Computed values

tetragonal ordered Mg₀.₂₅Zn₀.₂₅Cd₀.₂₅Hg₀.₂₅Se [I-4] was studied in TASK, where its calculated bandgap equals 2.00 eV.
trigonal CdHg₅S₄Te₂ [P3m1] (uniaxial strain ∥ [11-20]: +1%) was studied in hybrid DFT (HSE06), where its calculated bandgap equals 0.00 eV.
Ag3B [P6322] was studied in hybrid DFT (HSE06), where its calculated bandgap equals 0.00 eV.
monoclinic ordered AlCuSTe₀.₅Se₀.₅ [Cm] was studied in DD-RSH-CAM, where its calculated bandgap equals 1.08 eV.
tetragonal Pd₂Ge [I4/mmm] was studied in DFT-PBEsol, where its calculated bandgap equals 0.00 eV.
Experiment gives unstrained ZnS (phase not stated) a band gap of 3.67 eV (direct). Within r2SCANh, 15R-zinc sulfide ((0001) biaxial strain, ε_∥ = +1.6%, ε_⊥ = 0) is found to have a calculated bandgap of 3.29 eV.
AgAuBr2Cl2 [P-1] (-4.5% biaxial strain in the (001) plane) was studied in TASK, where its calculated bandgap equals 0.61 eV.
As measured, unstrained MgCu2SiS4 (Pmn21) has a band gap of 3.2 eV (powder, UV/Vis/NIR diffuse reflectance). Within r2SCAN+D3(BJ), MgCu2SiS4 [I-42m] (+1.5% biaxial strain in the (001) plane) is found to have a calculated bandgap of 2.14 eV.
In the lab, Zn0.5Mg0.5O (alloy) shows a band gap of 4.5 eV (film, metastable solid solution). Within hybrid DFT (HSE06), orthorhombic ordered Zn₀.₅Mg₀.₅O [Pmmn] is found to have a calculated bandgap of 4.12 eV.
trigonal SiBiSe₃ [P-31m] was studied in HSE06+D3(BJ), where its calculated bandgap equals 0.93 eV.
orthorhombic Fe₆Ni₃SiGe₂ [Imm2] was studied in PBEsol+DMFT, where its calculated bandgap equals 0.00 eV.
triclinic BaSrB₂S₅ [P1] was studied in DFT-PBEsol, where its calculated bandgap equals 2.37 eV.
Within RS-DDH, monoclinic Tl₃In₂Cl₂Br₃ [Cm] (biaxial ε_∥ = -1.2%, (001) plane) is found to have a calculated bandgap of 3.02 eV.
Within DFT-PBEsol, tetragonal TaTiZnGa [I-4m2] (same cell size and shape as ZrTiZnGa) is found to have a calculated bandgap of 0.00 eV.
rhombohedral SrZrO₃ (strontium zirconate) [R-3] was studied in DFT (r2SCAN), where its calculated bandgap equals 5.37 eV.
Within DFT-PBEsol, rhombohedral Ba₂MgAlBO₆ [R3m] is found to have a calculated bandgap of 3.58 eV.